Formula & Symmetry & Case & Theory & Remark & Result & expt. \\
\hline
CaPtPdAl2 & P4/nmm & neutral Ca interstitial, 30-atom cell, from the pure elements & SOGGA & doubtful: it includes the strain energy of another functional's geometry & formation energy E_f 2.34 eV & - \\
TaNi (001) & P4/nmm & thickness t = 17.3 Å & GGA-PBEsol & - & electron work function 4.61 eV & - \\
CaPd3Ge2 & P63/mmc & neutral Pd vacancy defect (Vac_Pd) (12-fold site), 36-atom host supercell, chemical potentials taken from the elemental phases & GGA-PBEsol & - & formation energy E_f 1.51 eV & - \\
β-BiTaO4 & - & Ce on the Ta site (Ce_Ta) (site 1 of 2), substitution level 1/4 & HSE & - & theoretical largest energy gap near the Fermi level 2.245 eV; theoretical energy of the lowest unoccupied state relative to the highest occupied state 0.567 eV; net spin magnetisation per cell 1 μB; largest local spin magnetic moment μ_spin 0.221 μB & undoped BiTaO4 (P-1): band gap = 3.06 eV (powder, UV-vis diffuse reflectance) \\
EuRu2P2 & I4/mmm & neutral Eu vacancy defect (Vac_Eu), 25-atom host supercell, chemical potentials taken from the elemental phases & GGA-PBEsol & - & formation energy E_f 3.62 eV & - \\
ZrWN2 & P-6 & Hf on the Zr site (Hf_Zr) (3-fold site), x_Hf = 16.7% & r²SCAN & doubtful: two programs disagree under PBEsol & average bond length at the dopant site (3 nearest neighbors) 2.101 Å & - \\
Cs2GeF2Cl4 & I4/mmm & - & optPBE-vdW & - & theoretical min. direct gap 3.192 eV & - \\
Sc5HfZn6 (010) & Cmmm & thickness t = 14.0 Å & GGA-PBEsol & - & electron work function 3.87 eV & - \\
Y2SiSe & R-3m & - & OFR2 & - & electronic DOS in a window of about ±0.2 eV centered on the Fermi energy 0.200 states/eV per atom; Fermi velocity averaged over the Fermi surface 4.732 10⁵ m/s & - \\
delafossite AgInO2 & - & Tl on the In site (Tl_In), substitution level 1/7 & r²SCAN & - & a-axis length 3.304 Å; cell parameter along the c axis 18.99 Å; average bond length at the dopant site (6 nearest neighbors) 2.270 Å; atomic volume change ΔΩ/Ω0 1.399 % & - \\
CaMg5Se6 (010) & C2/m & thickness t = 11.7 Å & HISS+SOC & - & electron affinity 3.66 eV & - \\
HfSeH2 & R3m & neutral H vacancy (site 1 of 2), 32-atom cell & HSE & doubtful & net spin magnetisation per cell 0.500 μB; largest local spin magnetic moment μ_spin 0.081 μB & - \\
Pt & Fm-3m & Sb substituting for Pt, 1 in 27 & r²SCAN & doubtful & substitution energy -0.70 eV & - \\
Ge4HfSnO8 & P2/m & neutral Ge vacancy defect (Vac_Ge) (site 1 of 2), 42-atom host supercell, chemical potentials taken from the elemental phases & HSE & - & formation energy E_f 1.50 eV & - \\
P-Ti$_{3}$AlC & - & Bi replacing Al, substituted fraction x = 1/8 & r²SCAN & - & a-axis length 4.180 Å; average bond length at the dopant site (12 nearest neighbors) 3.026 Å; atomic volume change ΔΩ/Ω0 0.913 % & - \\
V6RuCo & Pm-3 & Ni on the Co site (Ni_Co), substitution level 1/4 & r2SCAN+rVV10 & - & substitution energy -0.09 eV & - \\